DFT results

- GaAl5N5Sb (P3m1): HSE12s calculated energy gap 0.00 eV
- lanthanum nickel cadmium oxide La2NiCdO6 (R-3), at the lattice parameters of La2NiZnO6: DFT-LDA calculated energy gap 1.31 eV
- Hg2TeS (P4/mmm): r2SCAN meta-GGA lowest optical phonon frequency at Γ (imaginary shown as negative) -31.26 cm-1
- Y-Ni compound Y2Ni3 (Cmce): r2SCAN meta-GGA Debye temperature from elastic constants 257.9 K
- Rb2Sb2TeSe3 (P1): DFT (PBEsol) Debye temperature from elastic constants 110.9 K
- WIr5 (Amm2): DFT-LDA density of electronic states g(E) within roughly 0.2 eV on either side of the Fermi level 0.797 states/eV per atom
- Mn-Fe-Pd-Pt compound MnFe2PdPt2 (P4mm): DFT-LDA (remark: not the ground state) density of electronic states g(E) within roughly 0.2 eV on either side of the Fermi level 0.805 states/eV per atom, spin polarization P close to the Fermi level -42.84 %, largest single-site spin moment (m_max) 3.565 Bohr magnetons
- Mn-Fe-Ni compound MnFe3Ni8 (Fmmm), +1.5% [001]/[010] shear strain: HSE06 hybrid DFT density of electronic states g(E) within roughly 0.4 eV on either side of the Fermi level 0.262 states/eV per atom, spin polarization P close to the Fermi level -17.99 %, largest single-site spin moment (m_max) 3.828 Bohr magnetons
- Sc-W compound Sc2W (I4/mmm): HSE06 hybrid DFT formation energy from the elements 0.39 eV/atom
- rubidium silver thallium selenide RbAg2TlSe2 (C2/m): HSE06 hybrid DFT formation energy from the elements -0.55 eV/atom
- K4Li2AlGaP4 (I222), -0.75% isotropic strain within the (001) plane: Hartree-Fock calculated energy gap 8.08 eV
- zinc rhodium telluride ZnRhTe (F-43m): r2SCAN meta-GGA formation energy from the elements -0.31 eV/atom
- Mn-Ga compound Mn5Ga6 (Immm): DFT (PBEsol) lattice parameter along the a axis 4.043 angstrom, unit-cell edge length b 6.154 angstrom, c-axis lattice parameter 11.78 angstrom, theoretical density 7.856 g/cm³, nearest-neighbor distance averaged over all atoms 2.498 angstrom
- MgZnSSe (P2/m), under an applied pressure of 9 GPa: DFT (PBEsol) density of electronic states g(E) within roughly 0.2 eV on either side of the Fermi level 0.158 states/eV per atom
- Li4SnSiS6 (P1), +3% uniaxial strain along [100]: HSE06 hybrid DFT volume per atom 21.0 Å³ per atom
- lithium tantalum niobium oxide Li2TaNbO6 (Imm2): MACE-MPA-0 (machine-learned potential) lowest optical phonon frequency at Γ (imaginary shown as negative) -124.5 cm-1
- Ge2SeTe (Pmn21), +2.4% biaxial strain in the (010) plane, other dimensions held: GW (G0W0@HSE06) calculated minimum vertical band gap 1.201 eV
- rubidium iron fluoride RbFeF6 (R-3): PET-OMat-S (machine-learned potential) bulk modulus 14 GPa
- CSe2 (P42/mnm), at 4.5 GPa: r2SCAN+D3(BJ) calculated energy gap 1.33 eV
- copper iron oxide CuFeO2 (P6_3/mmc), two-up, two-down spin sequence: r2SCAN meta-GGA (remark: doubtful: it relaxed to a cell whose proportions differ from the given one's by over 8%) largest single-site spin moment (m_max) 4.064 Bohr magnetons, total energy with respect to the ferromagnetically initialised state -6.566 meV per Fe atom [measured: CuFeO2 (R-3m): ordered moment 4.4 μB (for Fe, by neutron diffraction)]
- Cr-Au-Cu compound Cr2Au3Cu (P4/mmm): r2SCAN meta-GGA (remark: not the ground state) total magnetic moment per atom 1.38 Bohr magnetons per atom
- AgO2F (C222_1): r2SCAN+D3(BJ) theoretical density 5.215 g/cm³, nearest-neighbor distance averaged over all atoms 1.690 angstrom, lattice parameter along the a axis 6.097 angstrom, unit-cell edge length b 6.774 angstrom, c-axis lattice parameter 4.899 angstrom
- Mg4La4Li3CdIn4 (P-43m): r2SCAN meta-GGA theoretical density 5.056 g/cm³, nearest-neighbor distance averaged over all atoms 3.203 angstrom, lattice parameter along the a axis 7.423 angstrom, Li-site bond length averaged over the 8 nearest neighbours 3.218 angstrom
- Fe-Ni compound Fe3Ni5 (R-3m), +0.8% isotropic strain within the (0001) plane: DFT (PBEsol) strain perpendicular to the (0001) plane -0.422 %